Q: What does r²SCAN give for beta-AlLi (+1% biaxial strain in the (111) plane)?
A: The calculated band gap is 0.00 eV.
In the lab, unstrained AlLi (NaTl type, Fd-3m) shows a band gap of 0 eV (metallic, no gap).

Task: estimate the PBE0 result for K5RbCl6 in C2/m.
Answer: calculated band gap 7.35 eV

Q: What does GGA-PBEsol give for Te2GeO6 in P2_1/c (+3% uniaxial strain along [001], other dimensions held)?
A: The calculated band gap is 3.72 eV.

Task: estimate the PBE0 result for CdHgSe2 in P3m1.
Answer: calculated band gap 1.30 eV

Task: estimate the HSEsol result for Zn2SSe in P-4m2.
Answer: calculated band gap 2.70 eV

Task: estimate the r²SCAN result for SnCdO3 in C2/m (-2.4% uniaxial strain along [010]).
Answer: calculated band gap 1.23 eV
Experiment gives unstrained SnCdO3 (perovskite) a band gap of 3.0 eV.

Q: What does r²SCAN give for TaGeSi in I4mm (+2% uniaxial strain along [110])?
A: The calculated band gap is 0.00 eV.
When unstrained TaGeSi (phase not stated) is measured, the band gap is 0 eV (metallic, no gap).

Q: What does GGA-PBEsol give for CdZn3O4 in P3m1 (on the lattice of MgZn3O4) (remark: doubtful: the gap is so narrow that the bands may be crossed or inverted)?
A: The calculated band gap is 0.11 eV.
Experiment gives CdZn3O4 (alloy, P63mc) a band gap of 2.46 eV (film, near-band-edge luminescence).

Task: estimate the AM05 result for PbBr2 in R-3m (started as R-3m (form 2)).
Answer: calculated band gap 2.46 eV
In the lab, PbBr2 (Pnma) shows a band gap of 4.1 eV (8 K, two-photon excitation spectroscopy).

Task: estimate the HSE06@PBE result for HgCdS2 in R3m (+1% uniaxial strain along [11-20], other dimensions held).
Answer: calculated band gap 0.94 eV

Q: What does GGA-PBE give for FeNi3 in I4/mmm (+0.75% uniaxial strain along [110])?
A: The calculated band gap is 0.00 eV.

Task: estimate the HSEsol result for grattarolaite (Fe3PO7) in R3m (-1.5% biaxial strain in the (0001) plane) (remark: not the ground state).
Answer: calculated band gap 3.21 eV